First-principles data

Formula; Space group; System; lab value; Method; Remark; E_form [eV/atom]
LiNa3Cs4Si2O8; P1; -; -; MACE-MPA-0 (machine-learned potential); -; -2.15
ordered PbSi1.5Ge2.5; C2; -; -; GGA-PBEsol; -; 0.15
Al9Nb2Ta; Immm; -; -; WC; doubtful: it includes the strain energy of another functional's geometry; -0.39
ordered MoSe0.75Te1.25; Pm; -; -; PBE+D3(BJ); -; -0.35
L12 AlZr3; -; -; -; GGA-PBE; -; -0.30
Mo4Cu4Na3KN8; I-4m2; -; -; PET-OMAD-S (machine-learned potential); -; -0.01
NiCoGeSi; Pmm2; -; -; PET-OMat-S (machine-learned potential); doubtful: it relaxed to a cell whose proportions differ from the given one's by over 8%; -0.28
NbO2; I41/a; -; NbO2 (deformed rutile, I41/a): formation enthalpy -190.4 kcal/mol (298.15 K, third-law analysis of data at 1673-1823 K, H2 reduction equilibrium); GGA-PBE; doubtful: it includes the strain energy of another functional's geometry; -2.49
CaSb2; Cmcm; -; -; GGA-PBEsol; -; -0.66
SnSiO4; Pmn21; -; -; GGA-PBE; -; -1.88
Ca6SnGeO2; Fm-3m; -; -; r2SCAN+rVV10; doubtful: it includes the strain energy of another functional's geometry; -1.80
SnZrS2Se2; P2/m; 2D sheet, thickness 1 layer; -; PET-OMAD-S (machine-learned potential); doubtful: it includes the strain energy of another functional's geometry; -0.88
Heusler Zn2AuCu; Fm-3m; -; -; PET-OMAD-S (machine-learned potential); -; -0.16
pyrite-type CuS2; -; -; -; SevenNet-l3i5 (machine-learned potential); -; -0.11
Co9WNb2; R3m; -; -; PET-OMat-S (machine-learned potential); -; -0.14
ordered Sn0.5Si0.25Ge0.25; Imm2; -; -; PET-OMat-S (machine-learned potential); -; 0.10
Bi3Pt2Sb; R-3; -; -; GGA-PBE; doubtful: it includes the strain energy of another functional's geometry; -0.25
wurtzite ZnS; P63mc; -; ZnS (F-43m): formation enthalpy -206 kJ/mol (298 K, thermochemical tables); GGA-PBEsol; -; -0.81
ordered Cd0.5Zn0.5O; R3m; -; -; GGA-PBE; -; -1.15
VRuO3; R3c; -; -; LDA; doubtful: it includes the strain energy of another functional's geometry; -1.94
AuCu3-type Pd3La; -; -; -; GGA-PBE; doubtful: it includes the strain energy of another functional's geometry; -0.73
TaNbC; P3m1; -; -; GGA-PBE; doubtful: it includes the strain energy of another functional's geometry; -0.62
Sn3NbS8; P-3m1; -; -; vdW-DF-C09; -; -0.74
Na2PdC2; P-3m1; -; -; GGA-PBEsol; -; 0.08
Ni2CdBr6; C2/m; -; -; rev-vdW-DF2; -; -0.75
ordered Hf0.5Zr0.5S2; -; 2D sheet; -; GGA-PBEsol; -; -1.59
ordered Mg2Si0.75Ge0.25; Pm-3m; -; -; GGA-PBE; -; -0.19
WMo3O12; Amm2; -; -; LDA; -; -2.30
ScNbInC; P63mc; -; -; GGA-PBEsol; doubtful: it includes the strain energy of another functional's geometry; -0.63
Al4Sb2AsBi; I-42m; -; -; GGA-PBE; -; -0.16
TiB; Pnma; -; formation enthalpy -160.2 kJ/mol (orthorhombic, 298 K); LDA; -; -0.90
CdNiTi; P-62m; -; -; GGA-PBEsol; -; -0.11